First-principles data

Q: What does r²SCAN-L give for orthorhombic MgZn3Se3Te in Amm2?
A: The volume per atom is 25.1 A^3/atom.

Q: What does PBEsol give for TaNb2 in Fd-3m?
A: The volume per atom is 18.1 A^3/atom.

Task: estimate the rev-vdW-DF2 result for rhombohedral HfOI2 in R3m (under an applied pressure of 0.5 GPa).
Answer: volume per atom 23.4 A^3/atom

Task: estimate the PBEsol result for NbFeIrNi in Pmmm (-3% biaxial strain in the (001) plane).
Answer: volume per atom 12.6 A^3/atom

Task: estimate the HSE06 result for rhombohedral ZrTiPt2Si2 in R3m.
Answer: volume per atom 17.7 A^3/atom

Task: estimate the PBEsol result for Pb5TeSe4 in C2/m (at 3 GPa).
Answer: volume per atom 27.7 A^3/atom

Task: estimate the PET-OMat-S (machine-learned potential) result for YCuZnAl2 in I4mm.
Answer: volume per atom 18.0 A^3/atom

Task: estimate the PET-MAD-S 1.6 (machine-learned potential) result for Ti3Sn in Cmcm (-4.5% biaxial strain in the (001) plane).
Answer: volume per atom 16.8 A^3/atom

Q: What does r²SCAN+rVV10 give for monoclinic Ba3Sr2CaPd3Ag3 in C2 ((100) in-plane biaxial strain of +1%)?
A: The volume per atom is 30.2 A^3/atom.

Q: What does r²SCAN give for orthorhombic Cs3KRb2O6 in Imm2 ((001) in-plane biaxial strain of -1.2%)?
A: The volume per atom is 23.6 A^3/atom.

Task: estimate the r²SCAN result for TiVMo2O6 in R3 (+2% uniaxial strain along [0001]).
Answer: volume per atom 10.5 A^3/atom

Q: What does r²SCAN give for tetragonal CoPtNi3Al5 in I4mm ((001) in-plane biaxial strain of -1.5%)?
A: The volume per atom is 12.1 A^3/atom.

Q: What does r²SCAN give for ScBN2 in C2/m (+2% uniaxial strain along [100])?
A: The volume per atom is 9.3 A^3/atom.

Task: estimate the r²SCAN+rVV10 result for tetragonal GeSn2Zn3O6 in P4mm (under an applied pressure of 2 GPa).
Answer: volume per atom 13.9 A^3/atom

Q: What does TPSS give for K2NiF4-type Ca2GeO4 in I4/mmm (+1.5% uniaxial strain along [110])?
A: The volume per atom is 12.1 A^3/atom.
Experimentally, unstrained Ca2GeO4 (Pnma) has a volume of 14.46 Å³/atom (295 K, diffraction).

Task: estimate the HSE06 result for rhombohedral Y2NiZnO6 in R-3.
Answer: volume per atom 10.7 A^3/atom

Task: estimate the HSE06+D3(BJ) result for triclinic C10H4Cl5NO2S in P-1.
Answer: volume per atom 15.3 A^3/atom
Experimentally, C10H4Cl5NO2S (P-1) has a volume of 15.86 Å³/atom (294 K, diffraction).

Q: What does WC give for trigonal CaMnF6 in P312?
A: The volume per atom is 13.5 A^3/atom.

Q: What does r²SCAN give for 2H-ScCuO2 (+0.75% axial strain in the [0001] direction)?
A: The volume per atom is 12.9 A^3/atom.
As measured, unstrained ScCuO2 (P63/mmc) has a volume of 12.78 Å³/atom (11 K, diffraction).

Q: What does HSE06+D3 give for triclinic C7H5Br2NO2 in P-1 (under an applied pressure of 3 GPa)?
A: The volume per atom is 10.6 A^3/atom.
When C7H5Br2NO2 (P-1) at ambient pressure is measured, the volume is 12.35 Å³/atom (293 K, diffraction).

Q: What does PBEsol give for orthorhombic Cu2ZnGeSTe3 in Amm2 (under an applied pressure of 3 GPa)?
A: The volume per atom is 23.3 A^3/atom.

Task: estimate the LDA result for monoclinic Sr2Ge3Se8 in C2/m (under an applied pressure of 1 GPa).
Answer: volume per atom 25.3 A^3/atom

Q: What does PBEsol give for tetragonal TaAu6Sb in P4/mmm?
A: The volume per atom is 18.1 A^3/atom.

Q: What does r²SCAN give for monoclinic Zr4Cd in C2/m?
A: The volume per atom is 22.8 A^3/atom.